Calculated properties

1. Mg3Y3RhPd2 (10-10) in #189, t_film = 6.3 Å: DFT (r2SCAN) electron work function 3.20 eV
2. monoclinic germania: DFT-PBEsol atomic volume 9.3 Å³ per atom [experiment: GeO2 (P42/mnm): volume = 9.26 Å³/atom (diffraction)]
3. Hf6PtAl2 in P-62m, Cd substituting for Al, 1 in 6: PET-OMat-S (machine-learned potential) substitution energy E_sub 1.17 eV
4. Fe4Co3 (0001) in #166, t_film = 11.3 Å: DFT-PBEsol net magnetic moment μ 2.30 μB/atom